| crystal | symmetry | system | method | remark | result | experimental value |
|---|---|---|---|---|---|---|
| tetragonal LaCoBi2 | P4/nmm, No. 129 | - | WC | - | density of states within about 0.2 eV of the Fermi energy 0.632 states/eV per atom; spin polarization ratio near the Fermi energy -3.76 %; largest atomic spin magnetic moment 1.040 μB | - |
| K2Sn4SeS7 | P1 | +2% biaxial strain in the (010) plane | r²SCAN | - | volume 31 A^3/atom | - |
| rhombohedral KNbO3 | - | -4.5% biaxial strain in the (11-20) plane | DD-RSH-CAM | - | calculated E_gap 4.6 eV | - |
| trigonal KNaPH | P3m1, No. 156 | +1.5% uniaxial strain along [11-20] | GGA-PBEsol | - | hole effective mass (harmonic mean over directions) 1.022 m_0; total energy per atom referenced to zero strain 0.451 meV per atom; uniaxial stress (+ tensile, − compressive) 0.583 GPa | - |
| Zr3S3Se2Te | P3m1 | - | TM | - | density of states within about 0.2 eV of the Fermi energy 0.195 states/eV per atom | - |
| rhombohedral Au2PdSn4 | R-3m, No. 166 | - | GGA-PBEsol | - | density of states within about 0.2 eV of the Fermi energy 0.427 states/eV per atom; Voigt–Reuss–Hill shear modulus 19.02 GPa; Hill Young's modulus E_H 53.25 GPa; c11 113.1 GPa; c12 78.97 GPa; c13 71.94 GPa | - |
| rhombohedral TlFeCl6 | R-3, No. 148 | spins parallel | GGA-PBEsol | - | net spin moment 0.6 μ_B/atom | - |
| tetragonal YSn3 | I4/mmm, No. 139 | - | r²SCAN | - | formation energy from the elements -0.4 eV atom⁻¹ | YSn3 (Pm-3m): formation enthalpy = -209.2 kJ/mol (calorimetry) |
| tetragonal Au4CuZnGa2 | P4/mmm, No. 123 | on the lattice of Rh4CuZnGa2 | r²SCAN | - | average nearest-neighbor distance 2.580 Å; avg. NN distance at the Au site (8 neighbors) 2.582 Å | - |
| AgGaSe2O8 | C2/m | +3.6% uniaxial strain along [001] | GGA-PBEsol | - | volume 14 A^3/atom | - |
| monoclinic SrZrSbPO8 | Cm, No. 8 | on the lattice of SrZrSbAsO8 | HSE06 | - | calculated minimum direct energy gap 4.773 eV | - |
| orthorhombic In2GaAlN4 | Amm2, No. 38 | +1% uniaxial strain along [100] | WC | - | calculated E_gap 0.6 eV | - |
| KRhSe2 | R-3m | - | PBE0 | - | calculated minimum direct energy gap 2.647 eV | - |
| La3Ga4 | Immm | - | MACE-MPA-0 (machine-learned potential) | without LO-TO splitting | maximum zone-center phonon frequency (no LO-TO splitting) 191 cm⁻¹ | - |
| monoclinic CsAlS2 | C2/c, No. 15 | on the lattice of CsAlSe2 | SCAN | doubtful | hole effective mass (harmonic mean over directions) 2.594 m_0 | - |
| SrCu2O3 | Pmmn | -3% uniaxial strain along [001] | GGA-PBEsol | - | maximum first-shell bond length around copper 1.965 Å; average lateral strain 0.265 % | - |
| tetragonal V2CoIrSi2 | P-4m2, No. 115 | - | PET-MAD-S 1.6 (machine-learned potential) | - | volume 14 A^3/atom | - |
| orthorhombic ScFeAl2 | Cmcm, No. 63 | spins ferromagnetic | GGA-PBEsol | - | cell length a 3.810 Å; b lattice parameter 9.355 Å; c-axis lattice parameter 7.022 Å; ρ_calc 4.107 g/cm³; average nearest-neighbor distance 2.500 Å | - |
| CuNiCl3I | P1 | - | r²SCAN | not the ground state | net spin moment 0.5 μ_B/atom | - |
| trigonal Mg2Be4Se3Te3 | P3m1, No. 156 | on the lattice of Cd2Be4Se3Te3 | r²SCAN | doubtful: two programs disagree under PBEsol | effective mass of electrons 0.25 m_0 | - |
| VNi7 | Fm-3m | +3% biaxial strain in the (001) plane | r²SCAN | doubtful | calculated E_gap 0.0 eV | - |
| L12 FePt3 | - | - | PBEsol+SOC | not the ground state | net spin moment 1.1 μ_B/atom | FePt3 (disordered fcc, Fm-3m): saturation moment per atom = 1 μB (disordered by cold working, low temperature) |
| GaPO4 | P6222 | - | HSE06 | - | calculated E_gap 6.5 eV | GaPO4 (P3121): band gap = 7.1 eV |
| PdNi2Si2 | I4/mmm | at 2 GPa | v2-sregTM | - | density of states within about 0.2 eV of the Fermi energy 0.605 states/eV per atom | - |
| Hf4Ga2S | C2/m | - | r²SCAN | - | formation energy from the elements -0.8 eV atom⁻¹ | - |
| triclinic Ag3AuHg2O8 | P-1, No. 2 | - | TASK | - | calculated minimum direct energy gap 1.042 eV | - |
| hexagonal ordered Hg0.5Zn0.5Se | P63mc, No. 186 | - | Stillinger-Weber (force field) | - | compression modulus 59 GPa | - |
| Ga8P4As3Sb | P3m1 | - | r²SCAN | doubtful: the k-mesh, or the interpolation on it, may be too coarse | d_min(Sb–first shell) 2.531 Å; maximum first-shell bond length around antimony 2.641 Å | - |
| cubic VCrMnGe | F-43m, No. 216 | -3.6% uniaxial strain along [110] | GGA-PBEsol | doubtful | volume 12 A^3/atom | - |
| trigonal RbAgSiCl6 | P312, No. 149 | - | r²SCAN | without LO-TO splitting | maximum zone-center phonon frequency (no LO-TO splitting) 395 cm⁻¹ | - |
| ZnSiO3 | R-3c | - | HSE06 | - | formation energy from the elements -2.2 eV atom⁻¹ | ZnSiO3 (phase not stated): formation enthalpy = -294.6 kcal/mol, or -2.555 eV/atom (298 K) |
| tetragonal MgGeTe2 | P4/mmm, No. 123 | - | r²SCAN | doubtful: the gap is so narrow that the bands may be crossed or inverted | calculated minimum direct energy gap 0.103 eV | - |